hexagonal Ir3SmB2 in P6/mmm, hexagonal by isotropic Eliashberg theory in r2SCAN → r2SCAN superconducting transition temperature from isotropic Eliashberg theory 4.7 K
orthorhombic Be4ZnS5 in Imm2, orthorhombic, temperature: 300, bands: hse06, carriers: holes, doping: 19 by AMSET (r2SCAN's bands fitted to HSE06's, with spin-orbit coupling) → hole drift mobility along the second-best axis at T = 300 K from AMSET 69 cm2/V·s, ratio of POP to total scattering rate for holes in the pristine crystal at T = 300 K 81 %, polar optical phonon scattering rate of holes in the pure crystal at 300 K 19.9 per ps, μh (p = 10¹⁹ cm⁻³, 300 K, AMSET) 38 cm2/V·s, AMSET electrical conductivity at 300 K for a hole concentration of 10¹⁹ cm⁻³ 62 S/cm, Seebeck coefficient calculated with AMSET at 300 K and a hole concentration of 10¹⁹ cm⁻³ 309 μV/K
cubic MgO in Fm-3m, cubic by DFT (LDA) → TDDFT absorption depth at 30.4 nm 32.6 nm, TDDFT absorption depth at 58.4 nm 7.9 nm, R(30.4 nm) from TDDFT 0.36 %, R(58.4 nm) from TDDFT 18.5 %, α⁻¹(30.4 nm)/α⁻¹(58.4 nm) 4.1
orthorhombic TiCa2O4 in Pbca, orthorhombic by DFT-PBEsol (remark: without LO-TO splitting) → ω_max(Γ) 792 cm-1
rhombohedral ordered RbBr0.5Cl2.5 in R-3m, rhombohedral by DFT-r2SCAN → r2SCAN high-frequency relative permittivity 3.29
SnAsPS in Pmn21 by r2SCAN+rVV10 → computed E_gap 0.64 eV
cubic TcPoS in F-43m, cubic by phonons alone in PBEsol, at 300 K → electron mean free path at 300 K 28.2 nm
AlTaO4 in I41md by DFT-r2SCAN → mh* along the heaviest direction 2.14 m₀, energy separation to the next band at the valence band maximum 0.67 eV, smallest vertical gap to the next band up among states near the conduction band edge 0.57 eV, minimum splitting between the top two valence bands near the VBM 0.66 eV, larger of the average electron and hole effective masses 1.79 m₀, mean effective mass ratio max(me*, mh*)/min(me*, mh*) 1.32
orthorhombic Sc2ZnSe4 in Pnma, orthorhombic by DFT-r2SCAN → atomic volume 23.8 A^3/atom
rhombohedral TlBr3 in R-3m, rhombohedral by r2SCAN, of the electrons alone → birefringence Δn 1.402, RI 2.555
monoclinic CuAlS2O8 in C2/m, monoclinic by DFT-r2SCAN → magnetic moment 0.00 μ_B/atom
orthorhombic BiRbCl3F in Pmma, orthorhombic by r2SCAN+rVV10 → lowest zone-centre optical mode frequency -26 cm-1, highest zone-centre vibrational frequency including the LO shift 370 cm-1
rhombohedral ordered In0.5Ga0.5Te in R3m, rhombohedral by DFT-r2SCAN → computed Kane energy EP of the lowest direct interband transition 1.98 eV
cubic Ag3NaS2 in Fd-3m, cubic by DFT-r2SCAN → atomic volume 19.9 A^3/atom [expt.: volume = 19.66 Å³/atom (diffraction)]
rhombohedral AcTlTe2 in R3m, rhombohedral by DFT-HSE06 → computed E_gap 1.90 eV
rhombohedral K2ZrB2O6 in R-3m, rhombohedral by DFT-HSE06 → computed E_gap 5.34 eV